Simulation summary

When vacancy-ordered double perovskite rubidium hexachlorozirconate in Fm3̄m is calculated with LDA (remark: doubtful: it includes the strain energy of another functional's geometry), the formation energy is -2.15 eV per atom.

We ran r2SCAN on the cesium thallium tin chloride CsTlSnCl₆ in F4̄3m and found that its calculated band gap is 3.01 eV.

Experimentally, Au3Pd (alloy, Fm-3m) has a formation enthalpy of -32 kJ/mol (298 K, direct reaction calorimetry). We ran PBE on L12 Au₃Pd in Pm3̄m (remark: doubtful: it includes the strain energy of another functional's geometry) and found that its formation energy is -0.02 eV per atom.

When the point defect Cl_O in tetragonal scheelite bismuth vanadium tetraoxide (with 12.5% chlorine) is calculated with PBEsol+U, the net spin moment of the cell is 1 μB and the largest spin moment on one atom is 1.003 μB.

When a (1 0 0)-oriented B19 PtTi surface in Pmma (9.1 Å thick film) is calculated with PBEsol, the mean distance to the nearest neighbour is 2.672 Å, the distance between the film's outermost nuclei is 7.255 Å and the shortest distance between two atoms is 2.622 Å.

In the lab, NaF (Fm-3m) shows a formation enthalpy of -136 kcal/mol, or -2.949 eV/atom (from solid metal and gaseous halogen). When rock-salt sodium fluoride in Fm3̄m is calculated with PET-MAD-S 1.6+D3(BJ) (machine-learned potential), the formation energy is -3.02 eV per atom.

We ran PBE on a (0 0 1)-oriented ordered Zr₀.₅Ti₀.₅O₂ surface in P2₁ (10.3 Å thick film) and found that its electron affinity is 1.65 eV.

We ran PET-OMat-S (machine-learned potential) on the Hf-Pd-Bi compound HfPdBi in I4mm and found that its shear modulus (Hill average) is 19.62 GPa, its Young's modulus (Hill average) is 54.71 GPa, its elastic constant C11 is 123.2 GPa, its elastic constant C12 is 85.77 GPa, its elastic constant C13 is 68.91 GPa and its elastic constant C33 is 97.92 GPa.

We ran PBEsol on a (101̄0) slab of dimanganese phosphide (Mn₂P) in P6̄2m (5.2 Å thick film) and found that its surface energy is 2.36 J/m².

When a nanosheet of ordered Sn₀.₅Ge₁.₅PbSe₃ is calculated with PBE+SOC (remark: doubtful: it includes the strain energy of another functional's geometry), the formation energy is -0.28 eV per atom.

When the neutral point defect As_In in ordered In₀.₅Ga₀.₅As in P3m1 (36-atom cell, chemical potentials of the pure elements) is calculated with PBEsol, the formation energy is 1.42 eV.

When the iridium nickel silicide IrNiSi₂ in Pmc2₁ is calculated with PBE (remark: without LO-TO splitting), the highest zone-center phonon frequency is 421 cm⁻¹.